Computed values

HfRh₃ (space group Pm3̄m, No. 221), -1.2% biaxial strain in the (001) plane / r2SCAN+SOC / electronic DOS in a window of about ±0.2 eV centered on the Fermi energy 0.818 states/eV per atom / mean Fermi speed 4.546 10⁵ m/s / energy relative to the unstrained structure 5.029 meV atom⁻¹ / avg. in-plane stress (+ = tension) -4.558 GPa
PtNi₃Ge₂Si₂ (space group Pm, No. 6) / RPBE / electronic DOS in a window of about ±0.2 eV centered on the Fermi energy 0.341 states/eV per atom
Ti₃Ni₃Al₂ (space group Pm, No. 6), +1% biaxial strain in the (001) plane / PBEsol / electronic DOS in a window of about ±0.2 eV centered on the Fermi energy 0.911 states/eV per atom / energy relative to the unstrained structure 1.525 meV atom⁻¹ / avg. in-plane stress (+ = tension) 1.707 GPa
FeCo (space group Pm3̄m, No. 221), on the lattice of BeCo / r2SCAN / electronic DOS in a window of about ±0.2 eV centered on the Fermi energy 0.446 states/eV per atom / mean Fermi speed 4.975 10⁵ m/s / spin polarization near the Fermi level -56.90 % / maximum atom-resolved spin moment 2.832 μ_B; vs experimental value: unstrained Fe0.5Co0.5 (alloy): ordered moment 2.9 μB (for Fe, neutron diffraction)
MnCo3 (space group R-3m), -1.5% biaxial strain in the (0001) plane / r2SCAN / electronic DOS in a window of about ±0.2 eV centered on the Fermi energy 0.588 states/eV per atom / mean Fermi speed 4.838 10⁵ m/s / spin polarization near the Fermi level -50.47 % / maximum atom-resolved spin moment 3.393 μ_B / energy relative to the unstrained structure 7.073 meV atom⁻¹ / avg. in-plane stress (+ = tension) -6.429 GPa; vs experimental value: unstrained Co0.75Mn0.25 (alloy, Fm-3m): ordered moment 0.6 μB (for Co, average moment)
PdPt₂Ni (space group Pmmm, No. 47), -2.4% uniaxial strain along [010] / PBE / electronic DOS in a window of about ±0.2 eV centered on the Fermi energy 1.547 states/eV per atom / mean Fermi speed 2.714 10⁵ m/s / spin polarization near the Fermi level -33.91 % / maximum atom-resolved spin moment 0.844 μ_B / energy relative to the unstrained structure 3.011 meV atom⁻¹ / axial stress under uniaxial loading (tensile positive) -2.525 GPa
Cu (space group I4/mmm, No. 139) / LDA / electronic DOS in a window of about ±0.2 eV centered on the Fermi energy 0.296 states/eV per atom / mean Fermi speed 11.08 10⁵ m/s / total energy with respect to the body-centered cubic phase -2.49 meV atom⁻¹
ordered Si₀.₅Sn₀.₅ (space group P3m1, No. 156) / PBE+SOC / electronic DOS in a window of about ±0.2 eV centered on the Fermi energy 0.179 states/eV per atom
MnFe₃Pt₂Pd₂ (space group Pmmm, No. 47) / r2SCAN+rVV10 / electronic DOS in a window of about ±0.2 eV centered on the Fermi energy 0.606 states/eV per atom / spin polarization near the Fermi level -44.27 % / maximum atom-resolved spin moment 3.811 μ_B
Zr₂Ni (space group I4/mcm, No. 140), at 3 GPa / PBE / electronic DOS in a window of about ±0.2 eV centered on the Fermi energy 0.994 states/eV per atom
TiNbN2 (space group C2/m), +1.5% uniaxial strain along [010] / rSCAN / electronic DOS in a window of about ±0.2 eV centered on the Fermi energy 0.390 states/eV per atom / energy relative to the unstrained structure 2.418 meV atom⁻¹ / axial stress under uniaxial loading (tensile positive) 5.582 GPa
Ni₃Cu₃Sn₂ (space group Pmm2, No. 25) / LDA / electronic DOS in a window of about ±0.2 eV centered on the Fermi energy 0.545 states/eV per atom
LaAsP₂ (space group C2/m, No. 12) / PBEsol / electronic DOS in a window of about ±0.2 eV centered on the Fermi energy 0.380 states/eV per atom
ZrTiSe4 (space group P-3m1), on the lattice of ZrTiS4 / LDA / electronic DOS in a window of about ±0.2 eV centered on the Fermi energy 0.276 states/eV per atom
In₂GaN₂As (space group P3m1, No. 156) / PBEsol / electronic DOS in a window of about ±0.2 eV centered on the Fermi energy 0.226 states/eV per atom
CdMnTe2 (space group P4/mmm) / PBEsol (remark: not the ground state) / electronic DOS in a window of about ±0.2 eV centered on the Fermi energy 0.334 states/eV per atom / mean Fermi speed 6.061 10⁵ m/s / spin polarization near the Fermi level 18.10 % / maximum atom-resolved spin moment 4.096 μ_B
Mn₂IrCoGe₂ (space group P6̄m2, No. 187) / r2SCAN / electronic DOS in a window of about ±0.2 eV centered on the Fermi energy 0.347 states/eV per atom / spin polarization near the Fermi level -1.31 % / maximum atom-resolved spin moment 3.749 μ_B
HfMoZr₂Te₈, freestanding sheet / PBEsol (remark: doubtful) / electronic DOS in a window of about ±0.2 eV centered on the Fermi energy 0.537 states/eV per atom
NbZr2O6 (space group P-3m1), +2.4% biaxial strain in the (0001) plane / PBEsol (remark: doubtful: the average over energy may be far from the value at the Fermi level itself, and can even change the other way) / electronic DOS in a window of about ±0.2 eV centered on the Fermi energy 0.653 states/eV per atom
TaPtS4 (space group P2/m) / rev-vdW-DF2 / electronic DOS in a window of about ±0.2 eV centered on the Fermi energy 0.554 states/eV per atom
Ni2SSe (space group P-6m2) / PBE / electronic DOS in a window of about ±0.2 eV centered on the Fermi energy 0.626 states/eV per atom / mean Fermi speed 3.794 10⁵ m/s
Ti2PdNiSi4 (space group Pm), at 3 GPa / PBE / electronic DOS in a window of about ±0.2 eV centered on the Fermi energy 0.437 states/eV per atom
tetragonal ZrAl₃, at 2 GPa / r2SCAN / electronic DOS in a window of about ±0.2 eV centered on the Fermi energy 0.247 states/eV per atom / melting temperature T_m 2005 K; vs experimental value: ZrAl3 (DO23, I4/mmm) at ambient pressure: melting point 1577 °C
FeCo3 (space group Pmm2), -0.5% biaxial strain in the (001) plane / TPSS / electronic DOS in a window of about ±0.2 eV centered on the Fermi energy 1.038 states/eV per atom / mean Fermi speed 2.365 10⁵ m/s / spin polarization near the Fermi level -63.78 % / maximum atom-resolved spin moment 2.419 μ_B
TaVN₂ (space group P3m1, No. 156), -3% biaxial strain in the (0001) plane / LDA / electronic DOS in a window of about ±0.2 eV centered on the Fermi energy 0.342 states/eV per atom / mean Fermi speed 2.326 10⁵ m/s
AgCuO₄ (space group Amm2, No. 38) / PBE / electronic DOS in a window of about ±0.2 eV centered on the Fermi energy 0.705 states/eV per atom
AlP (space group P-6m2) / r2SCAN / electronic DOS in a window of about ±0.2 eV centered on the Fermi energy 0.268 states/eV per atom / mean Fermi speed 12.41 10⁵ m/s / energy relative to zinc blende 614.7 meV atom⁻¹
HfW (space group R3̄m, No. 166) / WC / electronic DOS in a window of about ±0.2 eV centered on the Fermi energy 1.331 states/eV per atom / mean Fermi speed 4.636 10⁵ m/s
HfZrCN (space group R3m, No. 160), -2.4% biaxial strain in the (0001) plane / LDA / electronic DOS in a window of about ±0.2 eV centered on the Fermi energy 0.246 states/eV per atom / mean Fermi speed 8.445 10⁵ m/s
RbCuAlN₂ (space group P4̄m2, No. 115), +1.5% biaxial strain in the (001) plane / PW91 / electronic DOS in a window of about ±0.2 eV centered on the Fermi energy 0.592 states/eV per atom
CdSnSe₂ (space group P6̄m2, No. 187) / r2SCAN / electronic DOS in a window of about ±0.2 eV centered on the Fermi energy 0.196 states/eV per atom
La2CoO4 (space group I4/mmm) / r2SCAN+rVV10 / electronic DOS in a window of about ±0.2 eV centered on the Fermi energy 0.171 states/eV per atom / spin polarization near the Fermi level -36.18 % / maximum atom-resolved spin moment 2.085 μ_B; vs experimental value: La2CoO4 (phase not stated): ordered moment 2.9 μB (single crystal, for Co, same in both magnetic phases, not corrected for zero-point reduction, neutron diffraction)